First-principles data

| Compound | Space group | System | Method | Computed band gap Eg [eV] | expt. |
|---|---|---|---|---|---|
| YLuCl2Br4 | C2 | +1.5% biaxial strain in the (001) plane, other dimensions held | HSE06+D3 | 5.5 | - |
| V2IrRh | Cmmm | +1.8% shear strain between [100] and [001] | DFT (r2SCAN) | 0.0 | - |
| TiAlCo2 | P4/mmm | - | DFT (PBEsol) | 0.0 | - |
| monoclinic tungsten violet oxide | - | +1.5% biaxial strain in (001), no Poisson relaxation | DFT (r2SCAN) | 0.0 | - |
| Ba2Nb5O9 | P4/mmm | +2.25% biaxial strain in (100), no Poisson relaxation | DFT (r2SCAN) | 0.0 | - |
| Zr3IrCoNiAl3 | P-6 | - | DFT (PBEsol) | 0.0 | - |
| Cu2SiS4 | I-42m | - | DFT (r2SCAN) | 0.0 | - |
| 3R-gallium(II) selenide | - | uniaxial strain ε = +1.5% along [11-20] | r²SCAN+D3(BJ) | 1.3 | unstrained GaSe (R3m): band gap = 2.0 eV |
| Pb3Fe2O4Cl2 | I4/mmm | - | DFT (PBEsol) | 0.0 | - |
| Al (aluminum) | R-3m | - | hybrid DFT (HSE06) | 0.0 | Al (Fm-3m): band gap = 0 eV (a metal, no gap) |
| y-yttrium pyrosilicate | - | - | DD-r²SCANH | 8.6 | - |
| MnIr2Ge | Fm-3m | at the lattice parameters of ZnIr2Ge | DFT (PBEsol) | 0.0 | - |